First-principles data

WC run on InSc3Cd2O8 (R-3m) finished: calculated Eg = 2.4 eV
MS2 run on Ru2Ni (P-3m1), +1.6% biaxial strain in the (0001) plane finished: calculated Eg = 0.0 eV
HSEsol run on Fe2CaSi2 (Fmmm) finished: calculated Eg = 0.0 eV
vdW-DF-cx run on ordered K0.25Rb0.75HPo (Imm2) finished: calculated Eg = 0.0 eV
DFT (PBEsol) run on Al3Co3V2NbLi3 (Imm2) finished: calculated Eg = 0.3 eV
DFT (PBEsol) run on Zn3HfMg2 (P4/mmm) finished: calculated Eg = 0.0 eV
r2SCAN0 run on PbHfGe2O8 (Cmmm), on the lattice of HfSnGe2O8 finished: calculated Eg = 4.1 eV
HISS run on aluminium oxide (Pnma) (remark: doubtful: the cells may differ in a second way, such as a distortion that only some of them made, so their differences needn't come from the stated change) finished: calculated Eg = 6.4 eV; vs measured: Al2O3 (corundum (alpha), R-3c): optical gap = 8.8 eV (300 K, optical spectroscopy)
HSE06 hybrid DFT run on Al2GaN2Sb (I-4m2) finished: calculated Eg = 0.0 eV
HLE17 run on ordered Rb2S0.5Se0.5 (R-3m) finished: calculated Eg = 3.0 eV
HSE06 hybrid DFT run on In3PtLa (Fmm2) finished: calculated Eg = 0.0 eV
DD-PBE0 run on ferroelectric lithium metatantalate finished: calculated Eg = 5.8 eV; vs measured: band gap = 4.7 eV